| crystal | symmetry | system | functional | volume [A^3/atom] | expt. |
|---|---|---|---|---|---|
| tetragonal Mg₄Al | I4/m | - | PET-MAD-S 1.6 (machine-learned potential) | 21.1 | - |
| tetragonal SrAuGe₃ | I4mm | - | SOGGA | 20.9 | - |
| orthorhombic B₂S₃ | Cmc2₁ | - | r2SCAN+D3(BJ) | 14.1 | B2S3 (P21/c): volume 20.04 Å³/atom (diffraction) |
| tetragonal ordered Mg₀.₅Zn₀.₅O | P4/nmm | - | PET-OMAD-S (machine-learned potential) | 9.5 | - |
| CsCl-type RhIn | Pm3̄m | - | DFT (PBEsol) | 16.2 | volume 16.32 Å³/atom (diffraction) |
| rhombohedral ordered Sc₀.₄In₀.₄Ga₀.₂N | R3̄m | - | DFT (r2SCAN) | 11.5 | - |
| rhombohedral CaNaSCl | R3m | - | r2SCAN+rVV10 | 23.9 | - |
| tetragonal LiAg₃Sr₄As₄ | I4̄2m | - | DFT (r2SCAN) | 24.3 | - |
| tetragonal RbCsCaH₄ | I4mm | - | BLYP | 23.7 | - |
| tetragonal ordered Mg₀.₂Hg₀.₈Se₀.₈Te₀.₂ | I4̄m2 | (001) plane strained biaxially by +2.4% | DFT (r2SCAN) | 30.3 | - |
| rhombohedral Ti₂In₂N | R3̄m | - | AM05 | 16.1 | - |
| orthorhombic CdGePAs | I2₁2₁2₁ | - | DFT (r2SCAN) | 23.8 | - |
| monoclinic ordered In₀.₈Al₀.₂Sb₀.₆P₀.₄ | Cm | - | r2SCAN+D3(BJ) | 29.5 | - |
| trigonal ordered K₁.₅Na₀.₅Mo₀.₅W₀.₅O₄ | P3m1 | under uniaxial strain of -0.5% in the [112̄0] direction | SOGGA | 17.0 | - |
| rhombohedral BaBiO3 | R-3 | -1.6% uniaxial strain along [0001] | DFT (r2SCAN) | 16.5 | unstrained BaBiO3 (R-3): volume 16.58 Å³/atom (diffraction) |
| trigonal Zn₃Be₃Se₅Te | P3m1 | - | r2SCAN+SOC | 20.9 | - |
| trigonal Er₂O₂S | P3̄m1 | - | HISS | 16.0 | - |
| Ta3MoV2C6 | P4mm | - | r2SCAN+SOC | 10.4 | - |
| rhombohedral SrAl₂SnO₆ | R3 | - | DFT (r2SCAN) | 10.7 | - |
| BeCdO2 | I-42d | - | PBEsol+D3(BJ)-ATM | 10.1 | - |
| hexagonal BaNiCu | P6̄m2 | - | DFT (PBEsol) | 22.0 | - |
| InAl3PAs3 | Pmm2 | -2% uniaxial strain along [010] | optB88-vdW | 23.9 | - |
| C15 ZrCr₂ | Fd3̄m | - | DFT (PBEsol) | 14.6 | volume 15.65 Å³/atom (diffraction) |
| tetragonal TiNi₂Cu | I4̄m2 | - | DFT (PBEsol) | 11.6 | - |